Calculated properties

Formula & Space group & System & Theory & Remark & Result & expt. \\
\hline
PbCaTa2O6 & I-42m & N substituting for O (2-fold site), 16.7% N & optB88-vdW & - & mean density of states in a window of roughly ±0.4 eV centred on E$_{F}$ 0.236 states/eV per atom & - \\
PtCuAl$_{4}$ & R$\bar{3}$m & neutral C interstitial, 24-atom supercell & r²SCAN & - & mean density of states in a window of roughly ±0.4 eV centred on E$_{F}$ 0.295 states/eV per atom & - \\
(001) LiBeAs surface & P4/nmm & film thickness 12.1 Å & GGA-PBEsol & doubtful: it includes the strain energy of another functional's geometry & γ$_{surf}$ 0.36 J/m^2 & - \\
(010) ScCoSi surface & Pnma & film thickness 4.0 Å & GGA-PBE & doubtful: it includes the strain energy of another functional's geometry & γ$_{surf}$ 2.09 J/m^2 & - \\
NbMoSe$_{4}$ & P$\bar{6}$m2 & - & r²SCAN+D3(BJ) & - & unit-cell parameter a 3.379 Å; length of lattice vector c 12.87 Å & - \\
ZnPbCl$_{6}$ & - & sheet & LDA & doubtful: the result may have an error that comes from the set-up or the analysis & effective mass of electrons 1.63 mₑ & - \\
BiSbSeTe$_{2}$ & R3m & - & HSE06@PBE & doubtful: the gap is so narrow that the bands may be crossed or inverted & computed electronic band gap 0.03 eV & - \\
LiCoAs & P4/nmm & - & r²SCAN & - & formation energy per atom -0.50 eV atom⁻¹ & - \\
RbYS$_{2}$ & R$\bar{3}$m & neutral Rb vacancy, 28-atom supercell & r²SCAN & - & computed maximum gap around the Fermi energy 2.921 eV; computed E$_{gap}$ (HOMO-LUMO) 0.000 eV & RbYS2 (R-3m): band gap = 4.04 eV (doped, band edge in photoluminescence excitation) \\
Mg2Zn2SiGeO8 & Cm & - & LDA & doubtful: it includes the strain energy of another functional's geometry & formation energy per atom -2.37 eV atom⁻¹ & - \\
(010) ordered ZnS$_{0.4}$Se$_{0.4}$Te$_{0.2}$ surface & Imm2 & film thickness 6.0 Å & GGA-PBEsol & doubtful: the cells may differ in a second way, such as a distortion that only some of them made, so their differences needn't come from the stated change & slab thickness d between the centres of the outermost atoms 4.645 Å & - \\
tetragonal tungsten monoboride & - & W-site Ta, 25% Ta substitution & LDA & - & mean density of states in a window of roughly ±0.4 eV centred on E$_{F}$ 0.292 states/eV per atom & - \\